First-principles data

LDA predicts that TaWMoN₃ (tantalum tungsten molybdenum nitride) (R3) (remark: doubtful: the average over energy may be far from the value at the Fermi level itself, and can even change the other way) has an electronic density of states near the Fermi level (within about 0.2 eV) of 0.482 states/eV per atom.
SevenNet-l3i5+D3(BJ) (machine-learned potential) predicts that scandium aluminate (R3) (R3 ordering, 71% unlike pairs) has a bulk modulus K of 200 GPa. As measured, ScAlO3 (Pnma) has a bulk modulus of 218 GPa (isothermal equation of state from diffraction to 5.2 GPa).
PET-OMat-S (machine-learned potential) predicts that omega-titanium has a mean atomic volume of 17.1 Å³/atom. In the lab, Ti (P63/mmc) shows a volume of 17.66 Å³/atom (diffraction).
r²SCAN gives BaSr2Sn3O6 (C2) a mean atomic volume of 17.7 Å³/atom.
PBEsol predicts that TiWCN (P3m1) (ε_[0001] = -1%, uniaxial) has a magnetic moment per atom of 0.12 μB per atom.
PBEsol predicts that IrPdNi₂Si₄ (iridium palladium nickel silicide) (Pm) (+2% isotropic strain within the (010) plane) has an electronic density of states near the Fermi level (within about 0.2 eV) of 0.292 states/eV per atom, an E(ε) − E(0) of 4.679 meV per atom and a mean in-plane normal stress in the tension-positive convention of 2.829 GPa.
PBE predicts that FeCo intermetallic (Pm3̄m) (fixed BeCo cell) has an average nearest-neighbor distance ⟨d_NN⟩ of 2.244 angstrom and an average Fe-site bond length (8 nearest neighbors) of 2.244 angstrom.
LDA predicts that GeBiSbSe₄ (R3m) (+1.5% isotropic strain within the (0001) plane) has an electronic density of states near the Fermi level (within about 0.2 eV) of 0.331 states/eV per atom.
LDA gives ordered InP₀.₅As₀.₅ (P4̄m2) ((110) biaxial strain, ε_∥ = +1.6%, ε_⊥ = 0) a theoretical E_gap of 0.00 eV.
PBE+D3(BJ) predicts that 2H-WSSe (P63mc) has a mean atomic volume of 18.6 Å³/atom.
revPBE predicts that MnFe₆Co intermetallic (I4/mmm) has a magnetic moment per atom of 2.19 μB per atom.
r²SCAN gives Au₃Cu₃Sn₅Sb (gold copper tin antimonide) (P3m1) a mean atomic volume of 20.9 Å³/atom.